compound & space group & system & theory & result & measured \\
\hline
3C-SiC & - & S$_\text{C}$ center, 1 of 27 replaced & r2SCANh & computed largest energy gap near the Fermi level 1.915 eV; computed HOMO-LUMO energy gap ΔE$_{HL}$ 0.364 eV & undoped SiC (3C, F-43m): band gap = 2.36 eV (300 K) \\
BaGd2O4 & Fd-3m & - & RS-DDH & computed largest energy gap near the Fermi level 5.123 eV; computed HOMO-LUMO energy gap ΔE$_{HL}$ 5.123 eV; largest atomic spin magnetic moment 6.840 Bohr magnetons & - \\
GaTaO4 & I41md & Hf substituting for Ta, 1 in 8 & PBEsol & computed largest energy gap near the Fermi level 2.437 eV; computed HOMO-LUMO energy gap ΔE$_{HL}$ 0.000 eV & undoped GaTaO4 (P2/c): band gap = 4.61 eV (powder, diffuse reflectance) \\
ordered Hg$_{0.2}$Zn$_{0.8}$Te & I$\bar{4}$m2, No. 119 & Cu$_\text{i}^{0}$ center, supercell of 30 atoms & HSE06 & computed largest energy gap near the Fermi level 1.339 eV; computed HOMO-LUMO energy gap ΔE$_{HL}$ 0.000 eV & - \\